Computed values

## CuAl<sub>2</sub> (I4/mmm, no. 139)
EAM (force field) results
atomic volume: 13.4 Å3/atom
experimental value: CuAl2 (I4/mcm): volume 14.96 Å³/atom (diffraction)

## ordered SrZr<sub>0.5</sub>Ti<sub>0.5</sub>O<sub>3</sub> (P4/mmm, no. 123)
rigid-ion Morse (force field) results
atomic volume: 13.3 Å3/atom